A neutral indium antisite on the antimony site (In_Sb) in InAlNSb [#156] (36-atom cell, chemical potentials of the pure elements) was studied in GGA-PBEsol, where its ΔEf equals 0.58 eV.
The (010) surface of SnGeO4 [P21/c] (9.4 Å film) was studied in GGA-PBE, where its surface formation energy equals 0.88 J m⁻².
6R-lead(II) iodide [#166] was studied in r2SCAN+rVV10, where its formation enthalpy equals -1.01 eV atom⁻¹. Experiment gives PbI2 (P-3m1) a formation enthalpy of -175 kJ/mol.
Within GGA-PBE, a neutral vacant indium site (Va_In) (next to 3 As and 1 Sb) in In2AsSb [#156] (36-atom simulation cell, +1% equibiaxial strain parallel to (0001)) is found to have a mean outward relaxation of the nearest neighbours around the defect of -0.256 angstrom and a maximum host-atom displacement of 0.470 angstrom.
A nanosheet of SnGeSe2 [#26] (2L) was studied in PBE0@PBE (remark: doubtful), where its ionization energy equals 5.38 eV.
Within GGA-PBEsol, Cd3S2Se(010) surface [#44] (12.6 Å thick film) is found to have a conduction band minimum below the vacuum level of 4.54 eV.
N substituting for C (site 2 of 3) in Ti8C5 [R-3m] (1 in 10) was studied in GGA-PBE, where its density of states within about 0.4 eV of the Fermi energy equals 0.491 states/eV per atom.
SnSiO4 [C2221] was studied in GGA-PBEsol, where its density equals 3.591 g/cc, its average nearest-neighbor distance equals 1.688 angstrom, its a-axis length equals 7.210 angstrom, its b-axis length equals 7.233 angstrom, its c equals 7.477 angstrom and its mean Sn–neighbor distance (4 nearest neighbors) equals 1.945 angstrom.
Within r2SCAN+rVV10, a nanosheet of SnGeS2 [#26] (1-layer-thick film) is found to have a theoretical direct band gap of 1.871 eV.
Within GGA-PBE, lead incorporated on the gallium sublattice (Pb_Ga) (site 1 of 2) in defect chalcopyrite zinc gallium telluride [#82] (site fraction 1/10) is found to have an a-axis length of 6.121 angstrom, a c of 12.06 angstrom, a mean distance between the dopant and its 4 nearest neighbours of 3.002 angstrom and a volume change per atom of 2.457 %.
A nanosheet of TiAsCl [#156] (3L) was studied in GGA-PBEsol (remark: doubtful), where its conduction band minimum below the vacuum level equals 4.59 eV.
Within HSE06@PBE, Y4SeSTe4 [#44] is found to have a theoretical widest DOS gap near the Fermi level EF of 1.535 eV and a theoretical HOMO-LUMO gap of 1.535 eV.